How well do first-principles methods describe Cd7(HPO4)2(PO4)2(SeO3)2 (P21/c)?

Volume: calculated: r2SCAN 13.19 Å³/atom | lab: 13.00 Å³/atom (293 K, diffraction)